Simulation summary

With PBEsol, we obtain for a neutral Co-on-V antisite in VCoSi (F-43m) (24-atom cell) a theoretical widest gap near the Fermi level of 0.217 eV and a theoretical gap between filled and empty levels of 0.000 eV.
Calculations on ScGaN2 (Cm) with PBE yield a theoretical band gap of 1.88 eV.
Calculations on P substituting for C (next to 4 Ta) in TaSiC2 (P63mc) (1 in 24) with PBE yield a density of states within about 0.4 eV of the Fermi level of 0.285 states/eV per atom.
With PBEsol, we obtain for a (110)-oriented CoNbPb surface (F-43m) (4.2 Å slab) a work function of 4.22 eV.
With PET-OMat-S+D3(BJ) (machine-learned potential), we obtain for BiSbSe2Te (R3m) a bulk modulus of 33 GPa. In the lab, BiSbSe2Te (alloy, R-3m) shows a bulk modulus of 46.5 GPa (high-pressure X-ray diffraction).
With PBE, we obtain for a (100)-oriented Pb2Se3Sn surface (Immm) (4.3 Å slab) an ionization potential of 4.68 eV.
With PBEsol, we obtain for BaSi2 (P6/mmm) a density of states within about 0.2 eV of the Fermi level of 0.582 states/eV per atom and a mean Fermi velocity of 5.670 10⁵ m/s.
With r2SCAN, we obtain for Na2O3Si (Cm) a lattice constant a of 6.056 Å, a lattice constant b of 10.50 Å and a lattice constant c of 4.793 Å.
With PBE, we obtain for a (001)-oriented Al2CuTi3 surface (P2/m) (20.4 Å slab) a work function of 4.41 eV.
Calculations on a (010)-oriented GeN2Zn surface (P2_1/c) (12.7 Å slab) with LDA yield an electron affinity of 4.55 eV.
Calculations on bromine incorporated on the tellurium sublattice (6-fold site) in a sheet of Sb2Te3 (doped with 8.33% bromine) with HSE06 yield a theoretical widest gap near the Fermi level of 0.581 eV and a theoretical gap between filled and empty levels of 0.000 eV.
With r2SCAN, we obtain for Si5Sn3 (Amm2) a density of 4.104 g/cm³, a mean distance to the nearest neighbour of 2.474 Å, a lattice constant a of 4.100 Å, a lattice constant b of 8.305 Å, a lattice constant c of 11.80 Å and a mean distance from Sn to its 4 nearest neighbours of 2.633 Å.
With MACE-MPA-0 (machine-learned potential), we obtain for a neutral nitrogen vacancy in NZr (P6_3/mmc) (supercell size: 36 atoms, chemical potential limit: N-rich) a formation energy of 2.99 eV.
With PW91, we obtain for a (100)-oriented AuLi2NiO4 surface (I-4m2) (4.3 Å slab) (remark: doubtful) a density of states within about 0.2 eV of the Fermi level of 0.360 states/eV per atom.
With PBE, we obtain for AsGaInP (C222) ((110) biaxial strain ε_∥ = -2.4%, ordered-cell indexing) a lattice constant a of 5.696 Å, a lattice constant b of 5.968 Å and a lattice constant c of 11.46 Å.
With SevenNet-0 (machine-learned potential), we obtain for Cd substituting for Al (next to 9 Al and 2 Ru) in RuCuAl12 (Amm2) (1 in 48) a substitution energy of 0.46 eV.
With HSE06@PBE, we obtain for B2MgO6Sr2 (C2/m) a theoretical band gap of 6.40 eV. Experimentally, B2MgO6Sr2 (C2/m) has an optical gap of 7.21 eV (single crystal, UV cut-off edge in transmission).
With LDA+U, we obtain for a (100)-oriented GeO4Ti surface (Pmn2_1) (4.4 Å slab) an ionization potential of 6.64 eV.
Calculations on a neutral Zn-on-Al antisite in Zn2GaAl3O8 (R-3m) (28-atom cell, from the pure elements) with revPBE+D3(BJ) yield a formation energy of 5.85 eV.
Calculations on a (0001)-oriented AlCoW surface (P3_112) (10.7 Å slab) with PBEsol yield a density of states within about 0.2 eV of the Fermi level of 0.654 states/eV per atom.
With r2SCAN, we obtain for the neutral carbon interstitial in fcc Ag (27 atoms per supercell) (remark: doubtful) a density of states within about 0.4 eV of the Fermi level of 0.278 states/eV per atom.
With r2SCAN, we obtain for a (110)-oriented AlCu2Ni surface (F-43m) (10.1 Å slab) a surface energy of 1.78 J/m2.
With MS2, we obtain for a (001)-oriented BFe surface (Pnma) (5.9 Å slab) a magnetic moment of 1.00 μB/atom.
With PBE+D3(BJ), we obtain for an isolated sheet of InS (P6_3/mmc) (2-layer-thick film) an electron effective mass of 0.22 m_e.